Formula  Space group  System  Functional  Remark  Result  measured
orthorhombic BaN2Si  Cmce  -  PBEsol  -  atomic volume 15.0 Å³/atom  volume 15.09 Å³/atom (150 K, diffraction)
(110) full-Heusler Co2GaZr surface  -  6.3 Å film  r2SCAN  doubtful: it includes the strain energy of another functional's geometry  specific surface energy 2.05 J m-2  -
MoSSe  -  V substituting for Mo in a sheet, 1 in 12  PBE  -  net spin magnetization integrated over the cell 1 μ_B; highest spin moment of any atom 0.321 μ_B  -
hexagonal AgLi2P  P6_3/mmc  substitutional zinc on the silver site, 1 in 6  PBEsol  -  energy of substitution 0.25 eV  -
trigonal Ga2InP3  P3m1  substitutional zinc on the gallium site (site 1 of 2), 1 in 8  r²SCAN+D3(BJ)  doubtful: it includes the strain energy of another functional's geometry  energy of substitution 0.98 eV  -
hexagonal Ga3LaPd2  P6/mmm  neutral gallium interstitial, 36-atom cell, from the pure elements  PBEsol  -  energy of formation 1.32 eV  -
monoclinic As4Fe3Li4MnO16  Pm  -  WC  not the ground state  net magnetic moment μ 0.61 μ_B/atom  -
monoclinic Ge5N8Si  Pm  neutral germanium vacancy (site 1 of 5), 28-atom cell, from the pure elements  PBE  -  energy of formation 8.68 eV  -
trigonal MoSe2Te2W  P3m1  neutral lithium interstitial, 24-atom cell, from the pure elements  PET-OMat-S+D3(BJ) (machine-learned potential)  -  energy of formation -0.52 eV  -
InSb3Se3Te3  -  neutral Te-on-Se antisite (site 2 of 3) in a sheet, 20-atom cell, from the pure elements  r2SCAN  doubtful: it includes the strain energy of another functional's geometry  energy of formation 0.19 eV  -
bcc W  -  -  PBE+rVV10L  -  DOS near EF (about ±0.4 eV) 0.460 states/eV per atom  -
GeSi5N8  Pm  neutral N vacancy (site 3 of 8), 28-atom cell  PBEsol  doubtful  net spin magnetization integrated over the cell 0.500 μ_B; highest spin moment of any atom 0.033 μ_B  -